## NaCl-type RbBr, +1.5% biaxial strain in the (110) plane
PBEsol results
average volume per atom: 40 Å³ per atom
measured: unstrained RbBr (Fm-3m): volume 40.65 Å³/atom (diffraction)

## CaNi2O4 (Cmcm, orthorhombic)
PET-OMat-S (machine-learned potential) results
average volume per atom: 10 Å³ per atom

## ordered W0.5Mo0.5 (R3, rhombohedral)
EAM (force field) results
average volume per atom: 17 Å³ per atom

## LaBiIn2O6 (P-3m1, trigonal), -2.4% biaxial strain in the (0001) plane
PBE+D3 results
average volume per atom: 15 Å³ per atom

## CoSbS (P2_13, cubic), -0.5% uniaxial strain along [001]
PET-OMAD-S (machine-learned potential) results
average volume per atom: 16 Å³ per atom
measured: unstrained CoSbS (Pmn21): volume 17.15 Å³/atom (diffraction)

## zinc-blende AlSb
revTPSS results
average volume per atom: 30 Å³ per atom
measured: volume 28.86 Å³/atom (diffraction)

## ScCu2PS2 (I4/mmm, tetragonal), -2% uniaxial strain along [100]
PBEsol results
average volume per atom: 18 Å³ per atom

## BiCu (P63/mmc)
PBEsol results
average volume per atom: 21 Å³ per atom